First-principles data

Task: estimate the HSEsol result for half-Heusler NbFeSb.
Answer: calculated direct band gap 2.19 eV, calculated density 9.03 g/cm3 and ΔE vs. competing phases 191 meV per atom

Q: What does HSE06 give for orthorhombic CsRb2VTe4 (space group P2_12_12_1, orthorhombic)?
A: The calculated direct band gap is 1.64 eV.

Task: estimate the HSE06 result for TiGeO4 (space group P2/c).
Answer: calculated direct band gap 4.32 eV, calculated band-gap energy (incl. SOC) 4.01 eV, calculated density 5.32 g/cm3 and ΔE vs. competing phases 43 meV per atom

Q: What does HSE06 give for rhombohedral La6PoO12 (space group R-3, rhombohedral)?
A: The calculated direct band gap is 2.79 eV.

In experiments on GeO2 (P3121), the band gap is 6.6 eV (hexagonal, quartz type) and the density is 4.228 g/cm³ (hexagonal, α-quartz type).
Task: estimate the B3LYP result for hexagonal GeO2.
Answer: calculated direct band gap 5.62 eV, calculated density 3.98 g/cm3 and ΔE vs. competing phases 7 meV per atom

Task: estimate the HSE06 result for orthorhombic ScSbO4 (space group Pnc2, orthorhombic).
Answer: calculated direct band gap 4.38 eV

Q: What does HSE06 give for cubic Mg6PdO8 (space group Fm-3m, cubic)?
A: The calculated direct band gap is 4.13 eV, the calculated density is 4.23 g/cm3 and the ΔE vs. competing phases is -15 meV per atom.

Q: What does HSEsol give for monoclinic LaTaO4 (space group C2/c, monoclinic)?
A: The calculated direct band gap is 5.76 eV, the calculated band-gap energy (incl. SOC) is 5.58 eV, the calculated density is 7.93 g/cm3 and the ΔE vs. competing phases is 9 meV per atom.

In experiments on SrB4O7 (Pmn21), the optical gap is 10.33 eV (orthorhombic Pmn21, optical absorption edge).
Q: What does HSE06 give for SrB4O7 (space group Pmn21)?
A: The calculated direct band gap is 9.59 eV and the calculated band-gap energy (incl. SOC) is 9.22 eV.

Experiment gives Ge2SeS (alloy, Pnma) a smallest direct gap of 1.38 eV (polarised absorption and photoreflectance).
Q: What does r2SCAN+rVV10 give for Ge2SeS (space group Pmc21)?
A: The calculated direct band gap is 1.24 eV.

Q: What does HSE06 give for orthorhombic CsAsOF2 (space group P2_12_12_1, orthorhombic)?
A: The calculated direct band gap is 5.52 eV.

Q: What does r2SCAN give for rhombohedral Mg2Mo3O8 (space group R3m, rhombohedral)?
A: The calculated direct band gap is 1.71 eV.

Q: What does HSE06 give for rhombohedral TlScSe2 (space group R-3m, rhombohedral)?
A: The calculated direct band gap is 1.94 eV.

Q: What does HSE06 give for orthorhombic La2ZnO4 (space group Pnma, orthorhombic)?
A: The calculated direct band gap is 4.40 eV, the calculated band-gap energy (incl. SOC) is 4.36 eV, the calculated density is 5.60 g/cm3 and the ΔE vs. competing phases is 36 meV per atom.

Task: estimate the r2SCAN result for monoclinic CsTlZrTe3 (space group P2_1/c, monoclinic).
Answer: calculated direct band gap 0.44 eV

Q: What does HSE06 give for Ba2Sc2O5 (space group Pbam)?
A: The calculated direct band gap is 4.32 eV.

Task: estimate the HSE06 result for monoclinic LiLu2AgMg8S12 (space group Pm, monoclinic).
Answer: calculated direct band gap 3.02 eV

Task: estimate the HSE06 result for hexagonal HgP2 (space group P6_3/mmc, hexagonal).
Answer: calculated direct band gap 0.58 eV

Task: estimate the r2SCAN result for KNbS2 (space group P63/mmc).
Answer: calculated direct band gap 1.39 eV

Task: estimate the HSE06 result for monoclinic LiAlSiS4 (space group Pc, monoclinic).
Answer: calculated direct band gap 4.71 eV

Experimentally, Ga2S3 (Cc) has a band gap of 3.2 eV. Experimentally, Ga2S3 (α, monoclinic, Cc) has an optical gap of 3.44 eV.
Q: What does HSE06 give for Ga2S3 (space group R-3m)?
A: The calculated direct band gap is 1.36 eV and the calculated band-gap energy (incl. SOC) is 0.87 eV.

Task: estimate the HSE06 result for monoclinic MgAl3NOF12 (space group Cm, monoclinic).
Answer: calculated direct band gap 4.46 eV

Task: estimate the HSE06 result for InGe3As3Se (space group F222).
Answer: calculated direct band gap 0.91 eV, calculated density 5.14 g/cm3 and ΔE vs. competing phases 104 meV per atom

Task: estimate the HSE06 result for (NO)(PF6) (space group P21).
Answer: calculated direct band gap 4.81 eV

Q: What does HSEsol give for Li2Zr3Pt2AuIn3 (space group I-4m2)?
A: The calculated direct band gap is 1.16 eV, the calculated band-gap energy (incl. SOC) is 1.07 eV, the calculated density is 10.15 g/cm3 and the ΔE vs. competing phases is 11 meV per atom.

Task: estimate the r2SCANh result for monoclinic Cs2AgIn3Te6 (space group C2/c, monoclinic).
Answer: calculated direct band gap 2.02 eV, calculated band-gap energy (incl. SOC) 1.78 eV, calculated density 5.03 g/cm3 and ΔE vs. competing phases -5 meV per atom

In experiments on SnS2 (P63mc), the band gap is 2.22 eV (4-layer polytype, optical absorption). In experiments on SnS2 (P-3m1), the smallest direct gap is 2.88 eV (optical measurement). In experiments on SnS2 (α), the density is 4.5 g/cm³.
Task: estimate the HSE06+D3 result for 4H-SnS2 (space group P6_3mc, hexagonal).
Answer: calculated direct band gap 2.37 eV, calculated band-gap energy (incl. SOC) 2.00 eV, calculated density 4.64 g/cm3 and ΔE vs. competing phases -81 meV per atom

Q: What does r2SCAN give for monoclinic NaLi2Ba4AgB4S12 (space group P2_1, monoclinic)?
A: The calculated direct band gap is 2.89 eV.

Q: What does HSE06 give for K2HgZn2GeTe6 (space group C2/c)?
A: The calculated direct band gap is 1.25 eV.

Q: What does HSE06 give for CdTe2 (space group Pa-3)?
A: The calculated direct band gap is 1.29 eV.

Q: What does HSE06 give for tetragonal GaSnNbO6 (space group P-42_1m, tetragonal)?
A: The calculated direct band gap is 3.90 eV, the calculated density is 6.22 g/cm3 and the ΔE vs. competing phases is 57 meV per atom.

Experimentally, MgTi2O5 (Cmcm) has a band gap of 3.6 eV (298 K).
Task: estimate the r2SCAN+U result for karrooite (MgTi2O5) (space group Cmcm) (no spin).
Answer: calculated direct band gap 3.49 eV